DFT results

Formula & Space group & System & Theory & Remark & Result & measured \\
\hline
CaRhC & P4₂/mmc & - & r2SCAN meta-GGA & - & refractive index at 193 nm 1.482; extinction coefficient at 193 nm 0.994 & - \\
BeMg₄S₅ & R3m & - & PET-OMat-S (machine-learned potential) & - & volume 21.3 Å³/atom & - \\
SrFe₂Se₆ & P-31m & at 1.5 GPa & r2SCAN meta-GGA & doubtful: it relaxed to a cell whose proportions differ from the given one's by over 8% & density of states within about 0.2 eV of the Fermi level 0.366 states/eV per atom; spin polarisation near the Fermi level -27.48 %; largest spin moment on one atom 2.542 μB & - \\
In₄BiSe₃ & I4/mmm & - & r2SCAN+SOC & doubtful: it includes the strain energy of another functional's geometry & formation energy -0.42 eV/atom & - \\
CaLa₅S₈ & I-4 & - & PET-OMat-S (machine-learned potential) & - & bulk modulus 67 GPa & - \\
SnGeSi₄N₈ & Pm & +1% uniaxial strain along [100] & r2SCAN meta-GGA & - & longest distance from Sn to its first shell of neighbours 2.019 Å & - \\
Hf2ReCo3 & P63/mmc & - & PET-OMat-S (machine-learned potential) & without LO-TO splitting & highest zone-center phonon 294 cm-1 & - \\
Fe₂Ir₃ & C2/m & spins parallel & r2SCAN meta-GGA & - & magnetic moment 1.28 μB/atom & - \\
scandium monotelluride (ScTe) & P6₃/mmc & +1% biaxial strain in the (0001) plane & HSE06 hybrid DFT & - & volume 25.2 Å³/atom & unstrained ScTe (P63/mmc): volume 24.71 Å³/atom (293 K, diffraction) \\
ScGa₂AlN₄ & Pm & - & r2SCAN meta-GGA & - & volume 11.9 Å³/atom & - \\
neptunium (Np) & P4/nmm & +2% biaxial strain in the (001) plane & r2SCAN meta-GGA & - & lowest optical phonon at the zone centre (negative if imaginary) 75.38 cm⁻¹ & - \\
Ga₄Al₃Sb₂As₅ & R3m & - & PET-OMAD-S (machine-learned potential) & - & shear modulus (Hill average) 32.70 GPa; Young's modulus (Hill average) 82.68 GPa; elastic constant C11 106.8 GPa; elastic constant C12 35.90 GPa; elastic constant C13 30.35 GPa; elastic constant C33 119.5 GPa & - \\
VCu₂ & Immm & - & OFR2 & - & density of states within about 0.4 eV of the Fermi level 0.836 states/eV per atom & - \\
PdIn & Pm-3m & +3.6% biaxial strain in the (110) plane & optB86b-vdW & doubtful & mean Fermi velocity 9.664 10⁵ m/s & - \\
MgZn₄S₂Se₃ & R3m & - & PET-OMat-S (machine-learned potential) & - & shear modulus (Hill average) 25.88 GPa; Young's modulus (Hill average) 67.50 GPa; elastic constant C11 99.98 GPa; elastic constant C12 39.78 GPa; elastic constant C13 32.93 GPa; elastic constant C33 106.4 GPa & - \\
LaPdSn₄ & Cmcm & - & BLYP & - & density of states within about 0.4 eV of the Fermi level 0.492 states/eV per atom & - \\
Nb₃Cu & Pm-3n & on the lattice of Nb3Au & r2SCAN meta-GGA & - & density of states within about 0.2 eV of the Fermi level 1.429 states/eV per atom; shear modulus (Hill average) 55.87 GPa; Young's modulus (Hill average) 147.1 GPa; elastic constant C11 241.0 GPa; elastic constant C12 79.60 GPa; elastic constant C44 43.51 GPa & - \\
CaSbAsO6 & P-31m & - & MACE-MPA-0 (machine-learned potential) & - & bulk modulus 108 GPa & - \\
hexagonal gadolinia & - & - & rigid-ion Morse (force field) & - & volume 14.9 Å³/atom & Gd2O3 (Ia-3): volume 15.70 Å³/atom (diffraction) \\
zinc(II) selenide (ZnSe) & R3m & +1.5% biaxial strain in the (0001) plane & HSE06 hybrid DFT & - & volume 23.6 Å³/atom & unstrained ZnSe (F-43m): volume 22.55 Å³/atom (diffraction) \\
Ga₃AlSe₃S & P3m1 & at 4.5 GPa & HSE06+D3(BJ) & - & computed smallest direct gap 2.364 eV; median energy of the optical transitions 6.068 eV & - \\
TiTa₂Mo & P4/mmm & - & RPA@r2SCAN & - & formation energy -0.03 eV/atom & - \\
C7H4Br2O & P21/m & +3% biaxial strain in the (010) plane, other dimensions held & DFT-LDA & - & computed smallest direct gap 2.245 eV & - \\
Ti5WCo4 & P4/mmm & - & WC & doubtful: it includes the strain energy of another functional's geometry & formation energy -0.32 eV/atom & - \\
MgSc2SiS6 & R-3 & - & evGW0@r2SCAN & - & computed smallest direct gap 3.031 eV & - \\
CV2 & P-3m1 & -2% biaxial strain in the (11-20) plane & v2-sregTM & doubtful: the average over energy may be far from the value at the Fermi level itself, and can even change the other way & density of states within about 0.2 eV of the Fermi level 0.457 states/eV per atom & - \\
Ti₃NiS₆ & R-3 & +1.6% biaxial strain in the (0001) plane, other dimensions held & r2SCAN meta-GGA & - & mean distance to the nearest neighbour 2.411 Å; shortest distance from S to its first shell of neighbours 2.400 Å; longest distance from S to its first shell of neighbours 2.465 Å & - \\
Cu4In2Sn & R-3m & at 6 GPa & r2SCAN meta-GGA & - & lattice constant a 3.075 Å; lattice constant c 41.63 Å; density 8.804 g/cm³; mean distance to the nearest neighbour 2.621 Å; shortest distance from Cu to its first shell of neighbours 2.426 Å; longest distance from Cu to its first shell of neighbours 2.711 Å & - \\
dichromium carbide (Cr₂C) & I4/mcm & - & RPA@r2SCAN & doubtful: it includes the strain energy of another functional's geometry & formation energy 0.04 eV/atom & - \\
CdHg₃Zn₃Te₇ & R3m & - & WC & doubtful: the gap is so narrow that the bands may be crossed or inverted & computed band gap 0.05 eV & - \\
famatinite Cu₃SbS₄ & I-42m & +0.5% uniaxial strain along [001] & PET-OMAD-S (machine-learned potential) & - & energy relative to the unstrained cell 0.054 meV/atom; uniaxial stress, positive in tension 0.182 GPa & - \\
UPdSb₂ & P4/nmm & - & DFT (PBEsol) & - & volume 21.8 Å³/atom & - \\